| compound | space group | case | theory | remark | result | measured |
|---|---|---|---|---|---|---|
| SnSi2Ge3 | #44 | - | DFT (LDA) | doubtful: it includes the strain energy of another functional's geometry | ΔE_f 0.06 eV atom⁻¹ | - |
| L12 Cu3Fe | #221 | - | DFT-PBEsol | not the ground state | calculated density 8.900 g/cc; mean nearest-neighbour distance 2.533 angstrom; a-axis length 3.583 angstrom; average distance between Fe and its 12 nearest neighbours 2.533 angstrom; average distance between Cu and its 12 nearest neighbours 2.533 angstrom | - |
| Mg2ZnO3 | C2/m | - | DFT-PBEsol | - | a-axis length 9.477 angstrom; unit cell dimension b 4.230 angstrom; unit-cell parameter c 5.983 angstrom; calculated density 4.733 g/cc; mean nearest-neighbour distance 2.098 angstrom; conventional unit-cell parameter β 108.6 deg | - |
| AlN | F-43m | Ge substituting for N, 1 in 16 | LAK | - | M_tot per cell 1 μ_B; max. atomic spin moment m_s 0.325 μ_B | - |
| ordered Cd0.5Mg0.5O | #156 | neutral Mg_Cd, 36-atom cell | DFT-HSE06 | - | computed widest band gap in the vicinity of the Fermi level 2.359 eV; computed highest occupied to lowest unoccupied eigenvalue gap 2.359 eV | - |
| Bi2Te3 (bismuth(III) telluride) | #166 | two-dimensional (2D) nanosheet, 1 layer | DFT (LDA) | - | computed energy gap 0.96 eV | Bi2Te3 (rhombohedral tetradymite, R-3m): band gap 0.14 eV (film, 10 layers, 300 K, ARPES) |
| ordered Sn0.5Si0.5C | #186 | neutral Cu_i, 32-atom cell, from the pure elements | DFT-PBEsol | - | E_form 3.98 eV | - |
| GaAl2In5Te8 | #5 | - | DFT-r2SCAN | doubtful: the cell and its end members may not have kept one structure | alloy formation enthalpy from the C2 parent compounds In5Ga3Te8 and In5Al3Te8 -37.68 meV per atom | - |
| α-Ga2O3 | R-3c | Zr substituting for Ga, 25% Zr | DFT (LDA) | - | computed widest band gap in the vicinity of the Fermi level 2.362 eV; computed highest occupied to lowest unoccupied eigenvalue gap 0.000 eV | undoped Ga2O3 (α, corundum, R-3c): band gap 5.1 eV |
| PbSnSe2 | R-3m | (11-20) surface, 13.0 Å film | DFT-r2SCAN | - | electron affinity (EA) 3.65 eV | - |
| ZnHgC2O6 | #148 | Bi_Hg, 1 in 4 | DFT-PBE | doubtful | substitution energy -1.12 eV | - |
| Al2Ga2InN5 | #8 | - | r²SCAN+rVV10 | doubtful: it includes the strain energy of another functional's geometry | alloy formation enthalpy from the Cm parent compounds Ga3Al2N5 and In3Al2N5 14.39 meV per atom | - |